DFT results

| compound | space group | system | functional | remark | result | expt. |
|---|---|---|---|---|---|---|
| Si3CGe2 | Cm | - | DFT-r2SCAN | - | density of states N(E) averaged over approximately EF ± 0.4 eV 0.069 states/eV per atom | - |
| zinc-blende cadmium(II) selenide | F-43m | - | HSEsol | - | computed minimum direct band gap 1.319 eV | band gap 1.67 eV (zincblende) |
| In6PAs3Sb2 | Cm | Cd substituting for In (site 2 of 6), 1 in 12 | PET-OMat-S (machine-learned potential) | - | substitution energy E_sub 0.10 eV | - |
| Cr5Te8 | C2/m | Mn substituting for Cr (Mn_Cr) (7-fold site), 1 in 10 | PET-OMat-S (machine-learned potential) | - | substitution energy E_sub -0.08 eV | - |
| TiO2 | P3121 | - | rigid-ion Morse (force field) | - | volume per atom 19.2 Å3/atom | TiO2 (P42/mnm): volume 10.38 Å³/atom (diffraction) |
| Hf3Zr2N5 | R-3m | neutral Hf vacancy (site 1 of 2), 30-atom cell, from the pure elements | MACE-MPA-0 (machine-learned potential) | - | energy of formation 2.31 eV | - |
| GeSiCSn (11-20) surface | R3m | 5.7 Å film | DFT-PBE | - | WF 4.77 eV | - |
| Sn4SeTe3 | C2/m | Al substituting for Sn (Al_Sn) (next to 2 Se and 4 Te), 12.5% Al | DFT-PBEsol | - | cell parameter a 14.44 Å; b lattice parameter 4.350 Å; lattice parameter c 7.461 Å; mean distance between the dopant and its 6 nearest neighbours 2.875 Å; volume change per atom -3.172 % | - |
| Li2AgSb | Cmcm | Ge substituting for Sb (Ge_Sb), 1 in 8 | DFT-PBE | - | substitution energy E_sub 1.10 eV | - |
| Hf2ZrSe4Te2 | P3m1 | P substituting for Se (P_Se) (site 4 of 4), 1 in 16 | DFT (LDA) | doubtful: it includes the strain energy of another functional's geometry | substitution energy E_sub 1.57 eV | - |
| ScAlO3 | R32 | - | DFT-HSE06 | - | computed band-gap energy 6.34 eV | - |
| ScCuTe2 | P3m1 | - | MACE-MPA-0 (machine-learned potential) | - | isotropic shear modulus μ (Hill approximation) 22.18 GPa; Young's modulus E in the Hill approximation 58.91 GPa; second-order elastic constant C11 89.81 GPa; second-order elastic constant C12 43.44 GPa; second-order elastic constant C13 38.80 GPa; second-order elastic constant C33 92.35 GPa | - |
| molybdenum monophosphide | P3m1 | neutral P self-interstitial (P_i), 36-atom cell | DFT-PBE | - | largest host-atom relaxation distance 0.321 Å | - |
| Zn2SnGeO6 | R3 | - | DFT-PBE | - | vL (polycrystal) 5.544 km s⁻¹; shear sound speed (polycrystalline) 2.446 km s⁻¹; Debye temperature from elastic constants 368.1 K | - |
| Ta2WMo3 | Amm2 | - | EAM (force field) | without LO-TO splitting | highest optical phonon frequency at Γ 245 cm^-1 | - |
| SnSiO4 | C2 | - | PBE+D3(BJ) | - | hole eff. mass (directional harmonic avg.) 4.277 m_e | - |
| SnGe | Pmma | neutral Sn-on-Ge antisite (Sn_Ge), 32-atom cell, Ge-rich | DFT-PBE | - | energy of formation -0.19 eV | - |
| TaGa3 | - | (100) slab, about 10 Å thick, with Al for the outermost Ga | DFT-PBE | - | density of states N(E) averaged over approximately EF ± 0.2 eV 0.404 states/eV per atom | - |
| Sn2GeSi3N8 | R3m | - | DFT-PBEsol | - | low-frequency dielectric constant 15.2 | - |
| HfZrO4 | P21 | (100) surface, 10.1 Å film | PW91 | doubtful: it includes the strain energy of another functional's geometry | surface energy σ 1.74 J/m² | - |
| Cd4Se3Te | Pmm2 | Al substituting for Cd (next to 4 Se), 25% Al | DFT-PBEsol | doubtful | total spin magnetic moment of the cell 0.129 μ_B; largest atomic spin magnetic moment 0.023 μ_B | - |
| thorite (thorium(IV) silicate) | - | - | PET-OMat-S (machine-learned potential) | - | volume per atom 13.7 Å3/atom | volume 13.39 Å³/atom (diffraction) |
| BiSbSe2Te | R-3m | - | SevenNet-l3i5+D3(BJ) (machine-learned potential) | - | isotropic shear modulus μ (Hill approximation) 15.71 GPa; Young's modulus E in the Hill approximation 40.54 GPa; second-order elastic constant C11 65.39 GPa; second-order elastic constant C12 27.49 GPa; second-order elastic constant C13 23.40 GPa; second-order elastic constant C33 32.23 GPa | - |
| TiW3 | Cmmm | (010) surface, 6.7 Å film | DFT-PBE | doubtful: it includes the strain energy of another functional's geometry | surface energy σ 3.02 J/m² | - |
| alpha-LiAlSi2O6 | - | - | DFT-PBE | doubtful: it includes the strain energy of another functional's geometry | enthalpy of formation -2.74 eV/atom | formation enthalpy -3046 kJ/mol, or -3.1573 eV/atom (α-spodumene, 298 K) |
| SrCaZnN2 | Cmcm | - | DFT-PBEsol | - | shear sound speed (polycrystalline) 3.085 km s⁻¹; Debye temperature from elastic constants 396.1 K | - |
| cotunnite (PbCl2) | Pnma | (100) surface, 11.3 Å film | WC | - | ionization energy 5.54 eV | - |
| InSbSeTe2 | R3m | As substituting for Te (As_Te) (6-fold site), 1 in 14 | PET-OMat-S+D3(BJ) (machine-learned potential) | - | substitution energy E_sub 0.77 eV | - |
| HfTiNbN3 | Imm2 | (010) surface, 6.5 Å film | PET-OMat-S (machine-learned potential) | - | surface energy σ 1.09 J/m² | - |
| TiSn2Se6 | C2/m | - | DFT (LDA) | doubtful: it includes the strain energy of another functional's geometry | enthalpy of formation -0.59 eV/atom | - |
| GeAsSe | Pnna | isolated sheet, 3 layers | PBE+D3(BJ) | - | computed minimum direct band gap 1.638 eV | - |
| Sc3Cd (0001) surface | P63/mmc | 15.6 Å film | WC | - | density of states N(E) averaged over approximately EF ± 0.2 eV 1.701 states/eV per atom | - |